Simulation summary

Task: estimate the r²SCAN result for cubic BeHg3S4 (P-43m).
Answer: volume 22 Å³/atom

Task: estimate the PET-OMat-S (machine-learned potential) result for tetragonal Hg5SeTe4 (I-4m2).
Answer: volume 36 Å³/atom

Q: What does HSE06 give for rhombohedral Nb2Cr3Mo (R-3m) (-0.5% biaxial strain in the (0001) plane)?
A: The volume is 14 Å³/atom.

Q: What does LDA give for cubic Mn3Si (Pm-3n) (remark: doubtful)?
A: The volume is 10 Å³/atom.
In experiments on Mn3Si (Fm-3m), the volume is 11.67 Å³/atom (diffraction).

Q: What does r²SCAN+D3(BJ)+SOC give for monoclinic BaHfP2 (C2/m)?
A: The volume is 24 Å³/atom.

Q: What does TPSSh give for ScRhTe (F-43m) (+1.5% biaxial strain in the (001) plane)?
A: The volume is 21 Å³/atom.

Task: estimate the MACE-MPA-0 (machine-learned potential) result for monoclinic SrCa4O5 (C2/m) (+0.8% biaxial strain in the (001) plane).
Answer: volume 15 Å³/atom

Q: What does r²SCAN-L give for CdHgS2 (P-4m2) (at 2 GPa)?
A: The volume is 25 Å³/atom.

Task: estimate the SG4 result for Ag2SnSTe2 (P3m1).
Answer: volume 23 Å³/atom

Task: estimate the BEEF-vdW result for tetragonal ZrCuAg2 (I4/mmm).
Answer: volume 18 Å³/atom

Task: estimate the PBEsol result for orthorhombic Nb3CuAu2Zn6 (Cmmm) (-1.2% uniaxial strain along [010]).
Answer: volume 15 Å³/atom

Q: What does PET-MAD-S 1.6+D3(BJ) (machine-learned potential) give for cubic SrHfF6 (Fm-3m) (started as Fm-3m)?
A: The volume is 21 Å³/atom.
Experiment gives SrHfF6 (P21/c) a volume of 15.94 Å³/atom (293 K, diffraction).